CuHg2GaTe3S (Cm), +3.6% isotropic strain within the (001) plane / GGA-PBEsol / unit-cell parameter a: 8.796 Å / cell length b: 8.877 Å / cell length c: 7.296 Å / theoretical density: 6.886 g cm⁻³ / mean NN distance: 2.499 Å / shortest bond length from Te to its first coordination sphere: 2.586 Å
Rb2AuCuSe2 (C2/m), +2% uniaxial deformation along [001] / r²SCAN / unit-cell parameter a: 15.18 Å / cell length b: 5.105 Å / cell length c: 5.366 Å / theoretical density: 4.707 g cm⁻³ / mean NN distance: 2.702 Å / shortest bond length from Rb to its first coordination sphere: 3.463 Å
Sr2PbO4-type Cd2SnO4 / HSE / unit-cell parameter a: 5.568 Å / cell length b: 9.970 Å / cell length c: 3.194 Å / theoretical density: 7.633 g cm⁻³ / mean NN distance: 2.123 Å / shortest bond length from Cd to its first coordination sphere: 2.259 Å [experiment: a = 5.546, b = 9.888, c = 3.193 Å (diffraction, on the paper's own axes)]
WFe3Si2 (P4/mmm) / r²SCAN / unit-cell parameter a: 2.717 Å / cell length c: 8.976 Å / theoretical density: 10.21 g cm⁻³ / mean NN distance: 2.382 Å / mean bond length at the W site for 12-fold coordination: 2.656 Å
Zr4CN (Cmmm) / r²SCAN / unit-cell parameter a: 7.702 Å / cell length b: 7.731 Å / cell length c: 3.355 Å / theoretical density: 6.500 g cm⁻³ / mean NN distance: 2.288 Å / mean bond length at the Zr site for 3-fold coordination: 2.294 Å
BaSrAu4Ag2Zn4 (C2/m), at 6 GPa / r²SCAN / unit-cell parameter a: 15.91 Å / cell length b: 4.436 Å / cell length c: 7.688 Å / theoretical density: 10.41 g cm⁻³ / mean NN distance: 2.719 Å / shortest bond length from Au to its first coordination sphere: 2.554 Å
ScInAl2N4 (C2/m), under 2 GPa pressure / r²SCAN / unit-cell parameter a: 10.19 Å / cell length b: 3.054 Å / cell length c: 5.245 Å / theoretical density: 5.571 g cm⁻³ / mean NN distance: 2.104 Å / shortest bond length from N to its first coordination sphere: 2.057 Å
Ge3Si (P-4m2) / r²SCAN / unit-cell parameter a: 3.967 Å / cell length c: 5.600 Å / theoretical density: 4.635 g cm⁻³ / mean NN distance: 2.419 Å / shortest bond length from Si to its first coordination sphere: 2.409 Å / maximum distance from Si to its first-shell neighbors: 2.409 Å
HfNbRuZn (I4/mmm) / r²SCAN / unit-cell parameter a: 4.445 Å / cell length c: 13.45 Å / theoretical density: 10.94 g cm⁻³ / mean NN distance: 2.768 Å
CuBi2MnO6 (C2/m) / r²SCAN (remark: not the ground state) / unit-cell parameter a: 9.896 Å / cell length b: 5.284 Å / theoretical density: 8.666 g cm⁻³ / mean NN distance: 1.981 Å / cell angle beta (conventional cell): 114.3 °
GaCuO2 (C2/m) / HSE / unit-cell parameter a: 5.171 Å / cell length b: 2.985 Å / cell length c: 5.979 Å / theoretical density: 6.211 g cm⁻³ / mean NN distance: 1.893 Å / mean bond length at the Ga site for 6-fold coordination: 1.994 Å [experiment: GaCuO2 (R-3m): density = 6.034 g/cm³ (X-ray)]
In2AlGaS4 (C2) / GGA-PBEsol / unit-cell parameter a: 10.72 Å / cell length b: 5.864 Å / cell length c: 7.071 Å / theoretical density: 3.657 g cm⁻³ / mean NN distance: 2.435 Å / cell angle beta (conventional cell): 111.8 °